Co-Bi compound CoBi3 in No. 14, (011) facet, Bi-terminated, with Bi and Bi beneath / r2SCAN+rVV10 / work function 3.97 eV
Ba2Zn in I4/mmm, (103) surface, ending in Ba over Zn / r2SCAN+rVV10 / work function 2.53 eV
scandium ruthenium carbide (Sc3RuC4) in No. 12, (001) facet, terminated by half a layer of Sc, with Sc, 2 C and Ru beneath / DFT (r2SCAN) / work function 2.81 eV
Mg-Rh-Cu-Au compound MgRhCuAu in No. 47, (001) facet, CuAu-terminated, with MgRh beneath / DFT (r2SCAN) / work function 4.53 eV
Fe8N in I4/mmm, (001) surface, ending in Fe over 2 Fe / DFT (r2SCAN) / work function 3.92 eV
Ti3IrPtIn3 in P-6, (0001) surface, ending in half a plane of Ti over IrPtIn3 / DFT (r2SCAN) / work function 3.48 eV
orthorhombic ruthenium sesquisilicide, (100) facet, terminated by half a layer of Si, with Si and Ru beneath / DFT (r2SCAN) / work function 4.88 eV
Lu-In compound Lu2In in No. 194, (11-20) facet, Lu2In-terminated, with Lu2In beneath / DFT (r2SCAN) / work function 3.49 eV
Sc-Pt-Zn compound Sc4Pt3Zn in No. 166, (0001) facet, terminated by half a layer of Zn, with Sc beneath / DFT (r2SCAN) / work function 3.29 eV
Pr-Mg-Pt compound PrMgPt in No. 189, (11-20) facet, terminated by half a layer of Mg, with 2 Pr beneath / DFT (r2SCAN) / work function 2.72 eV
Mg-Nb-Ru compound MgNbRu2 in No. 123, (001) facet, Ru-terminated, with Nb beneath / DFT (r2SCAN) / work function 3.83 eV
mercury bismuth antimonide (Hg3Bi4Sb2) in No. 2, (001) facet, Sb-terminated, with Hg2Bi3 beneath / r2SCAN+rVV10 / work function 4.09 eV
B1 indium monoselenide, (111) facet, terminated by half a layer of In, with Se beneath / DFT (r2SCAN) / work function 3.90 eV; vs experiment: InSe (R3m): work function = 4.5 eV ((001) face, XPS secondary-electron cutoff)
Sc8C4N in No. 166, (01-12) facet, Sc-terminated, with Sc2C2 beneath / DFT (r2SCAN) / work function 3.16 eV
aluminum oxide (Al5O8) in No. 186, (10-13) facet, terminated by 2 O, with Al, 4 O (out of AlO6) and AlO2 beneath / DFT (r2SCAN) / work function 7.23 eV
potassium ytterbium sulfide (KYbS2) in No. 166, (10-11) facet, terminated by half a layer of K, with S beneath / DFT (r2SCAN) / work function 4.30 eV
Zr3SiC in No. 63, (010) facet, terminated by 2 Zr, with Zr beneath / DFT (r2SCAN) / work function 3.61 eV
hexagonal molybdenum phosphide, (10-10) facet, Mo-terminated, with P beneath / DFT (r2SCAN) / work function 4.26 eV
Ba-Pt compound BaPt2 in No. 227, (111) facet, Ba-terminated, with 3 Pt beneath / DFT (r2SCAN) / work function 1.84 eV
V-Pd compound VPd2 in No. 71, (110) facet, VPd2-terminated, with VPd2 beneath / DFT (r2SCAN) / work function 4.56 eV
Mn-Nb-Al compound Mn2NbAl in No. 225, (110) facet, Mn2NbAl-terminated, with Mn2NbAl beneath / DFT (r2SCAN) / work function 4.32 eV
NdNiGe3 in Cmmm, (001) surface, ending in NdGe over NiGe2 / DFT (r2SCAN) / work function 3.35 eV
chromium vanadium telluride (Cr2VTe4) in No. 12, (001) facet, Te-terminated, with V beneath / DFT (r2SCAN) / work function 5.08 eV
cubic Laves phase SrPd2, (110) facet, SrPd-terminated, with Pd beneath / DFT (r2SCAN) / work function 2.75 eV
Sc3AsP2 in No. 164, (10-10) facet, terminated by Sc (out of ScP), with P (out of ScP) and ScAs beneath / DFT (r2SCAN) / work function 2.70 eV
thulium nickel carbide (TmNiC2) in No. 38, (011) facet, Tm-terminated, with C beneath / DFT (r2SCAN) / work function 2.81 eV
Zr-Cu-Ag compound ZrCu4Ag in No. 216, (111) facet, terminated by 3 Cu, with Zr beneath / DFT (r2SCAN) / work function 4.88 eV
scandium cobalt antimonide (Sc6CoSb2) in No. 189, (11-20) facet, Sc-terminated, with 2 Sc beneath / DFT (r2SCAN) / work function 3.15 eV
Y-Zn-Al compound Y3Zn9Al2 in No. 71, (011) facet, Zn-terminated, with YZnAl beneath / DFT (r2SCAN) / work function 3.84 eV
Fe-Co-Al compound FeCo6Al5 in No. 65, (021) facet, Co-terminated, with Al, Co, Al, Co and Fe beneath / DFT (r2SCAN) / work function 4.31 eV
Ti4GeSi7 in No. 24, (011) facet, TiSi2-terminated, with TiSi2 and TiGeSi beneath / DFT (r2SCAN) / work function 4.07 eV
Sr-Pt-Ag compound SrPt4Ag in No. 216, (111) facet, Pt-terminated, with Sr beneath / DFT (r2SCAN) / work function 3.30 eV